G0W0 with spin-orbit coupling predicts that lanthanum oxyiodide [P4/nmm, No. 129] has a calculated bandgap of 5.82 eV. Measurements on LaOI (P4/nmm) find a band gap of 4.82 eV (powder, diffuse reflectance).
HSE06 predicts that CaGaSiN$_3$ [Cm, No. 8] has a net magnetization of 0.00 Bohr magnetons per atom.
r2SCAN+rVV10 gives barium hafnium sulfide [I4/mcm, No. 140] an atomic volume of 24.3 Å³ per atom.
r2SCAN gives NaNbO3 [R3m] an optical permittivity ε$_{opt}$ of 4.74, a lowest optic-mode frequency ω$_{opt}$,min of 92 cm^-1, a highest phonon frequency at Γ with the non-analytical term correction of 882 cm^-1 and a frequency ω for in-phase motion of sodium and its periodic copies of 133 cm^-1.
HSE06 gives BiInSe3 [R3m] a calculated smallest direct band-gap energy E$_g$,dir of 1.60 eV.
r2SCAN predicts that Mg$_2$Hg [Pmma, No. 51] has a ΔH$_f$ of -0.16 eV atom⁻¹. As measured, Mg2Hg (phase not stated) has a formation enthalpy of -79.9 kJ/mol (298 K, Knudsen effusion mass spectrometry).
PBEsol gives Ga$_3$Si$_5$P$_2$ [Pmm2, No. 25] a mean linear thermal expansion coefficient at 300 K (full QHA, PBEsol) of 3.5 ×10⁻⁶ K⁻¹ and a PBEsol percentage of the other modes' thermal expansion cancelled at 300 K by phonons that stiffen on expansion of 37 %.
HSE06 gives AgSn$_3$SbTe$_5$ [R3m, No. 160] a calculated smallest direct band-gap energy E$_g$,dir of 0.23 eV.
r2SCAN gives MgTaO(PO$_4$)F$_2$ [Cmce, No. 64] an ε(0) of 20.8.
r2SCAN predicts that Li$_4$RuH$_5$ [I4/m, No. 87] has an atomic volume of 7.9 Å³ per atom.
HSE06 gives RbLiWO$_4$ [Pc, No. 7] a calculated smallest direct band-gap energy E$_g$,dir of 6.33 eV and a calculated band gap including spin-orbit coupling of 6.32 eV.
r2SCAN+rVV10 gives CrTeCl [P3m1] an atomic volume of 24.7 Å³ per atom.
HSE06 gives Th$_2$Sn$_2$N$_2$S$_3$ [R$\bar{3}$m, No. 166] an atomic volume of 21.6 Å³ per atom.
r2SCAN+rVV10 gives Cs$_2$GeI$_3$Cl [Cmc2$_1$, No. 36] a calculated bandgap of 1.93 eV.
r2SCAN gives Ba$_4$AgPbP [P4/mmm, No. 123] a calculated bandgap of 0.00 eV.
r2SCAN+rVV10 predicts that Sr$_3$CaAg$_2$O$_6$ [Cm, No. 8] (remark: the magnetic order is undecided) has a largest atomic magnetic moment of 0.10 μ_B, a magnetisation μ$_{0M}$ of 0.00 T, a spin polarization ratio at the Fermi energy (absolute value) of 0.0 % and a FM stabilisation energy against the most favourable competing order of -1 meV per magnetic atom.
r2SCAN predicts that NiGeSe [P2$_1$3, No. 198] has a ΔH$_f$ of -0.29 eV atom⁻¹.
PBEsol with the coupling to phonons predicts that LaIrAlSi [Cmcm] has an electronic specific heat coefficient γ of 10.89 mJ/(mol K²).
anisotropic Eliashberg theory in PBEsol predicts that LuCu$_4$Ag [F$\bar{4}$3m, No. 216] has a T$_c$ obtained by solving the anisotropic Eliashberg equations of 0.0 K.
PBE predicts that W$_2$Ru$_2$Al$_{11}$ [P$\bar{1}$, No. 2] has a D$_{calc}$ of 6.22 g cm⁻³, an E$_{hull}$ (compound itself excluded from the hull) of 30 meV atom⁻¹, a crystal binding energy relative to isolated atoms of 4.88 eV atom⁻¹ and a density of states at the Fermi level of 0.26 per eV per atom.
r2SCAN+rVV10 predicts that ThPb [Fm$\bar{3}$m, No. 225] has a ΔH$_f$ of -0.46 eV atom⁻¹.
r2SCAN+rVV10 predicts that ErCCl [C2/m, No. 12] has a current spin polarization P (majority minus minority) of 0.0 %, a v$_F$ (rms) of 7.50 10⁵ m/s, a minimum plasma energy ħω_p over all directions of 0.41 eV, a ρλ figure of merit of 23.6 10⁻¹⁶ Ω m², a ρ × λ (best axis) of 12.5 10⁻¹⁶ Ω m² and a largest principal plasma frequency of 5.74 eV.
DD-r2SCANH with spin-orbit coupling predicts that Sr$_4$As$_2$O [I4/mmm, No. 139] has a smallest vertical gap relative to the band gap E$_g$, both from DD-r2SCANH of 0.06 eV.
HSE06 predicts that RbTl$_2$Cr$_3$O$_{12}$ [P$\bar{3}$, No. 147] has a calculated bandgap of 3.07 eV.
r2SCAN predicts that MgPd$_2$Sn [P6$_3$/mmc, No. 194] has a width of the spectral range with hyperbolic behavior of 0.00 eV, a C* (CIE L*C*h) of 1, a CIE 1976 lightness (L*) of 77, a color coordinate a* of 1, a color coordinate b* of -1 and a smallest principal value of ħω_p of 5.16 eV.
r2SCAN+rVV10 predicts that CaAgCl$_3$ [R$\bar{3}$c, No. 167] has a net magnetization of 0.00 Bohr magnetons per atom.
r2SCAN predicts that KRh$_2$P$_2$ [I4/mmm, No. 139] has an intrinsic (phonon-limited) resistivity along the easy transport direction at 300 K of 13.55 micro-ohm cm, a ratio of the resistivity along the least conductive direction to that along the most conductive of 20.64, a phonon contribution to the resistivity at 77 K (Ziman formula, r2SCAN meta-GGA) of 2.38 micro-ohm cm, a temperature coefficient of the phonon-limited resistivity at 300 K in r2SCAN of 0.39 % per K, a Drude relaxation time at 300 K (r2SCAN) of 20.0 fs and a plasma energy ħω_p (r2SCAN) of 3.51 eV.
r2SCAN predicts that V2CuSi2 [Immm] has a D$_{calc}$ of 5.67 g cm⁻³, an E$_{hull}$ (compound itself excluded from the hull) of 106 meV atom⁻¹, a crystal binding energy relative to isolated atoms of 4.86 eV atom⁻¹ and a density of states at the Fermi level of 0.49 per eV per atom.
HSE06+D3 predicts that magnesium indium selenide [R$\bar{3}$m, No. 166] has an atomic volume of 26.1 Å³ per atom.
Boltzmann equation in PET-OMat, on a structure that the potential relaxed and DFT didn't predicts that WFeGe [F$\bar{4}$3m, No. 216] (temperature: 300) has a fractional contribution of the wave-like channel to κ$_{ph}$ at T = 300 K from the BTE using a machine-learning potential (MLP) of 0.0 %, a fraction of the scattering of heat-carrying phonons arising from four-phonon (4ph) processes at 300 K in a Boltzmann transport calculation with a machine learning interatomic potential (MLIP) of 3 % and a phonon mean free path at 50% cumulative lattice thermal conductivity at 300 K (BTE, machine-learning potential) of 83.6 nm.
HSE06 gives ThCoBi [F-43m] a calculated bandgap of 1.09 eV.
r2SCAN+rVV10 gives Ti$_3$RhH [P4$_2$/mmc, No. 131] an ω$_{max}$(Γ) without LO-TO splitting of 1541 cm^-1, a lowest optic-mode frequency ω$_{opt}$,min of 132 cm^-1 and a frequency ω for in-phase motion of hydrogen and its periodic copies of 1341 cm^-1.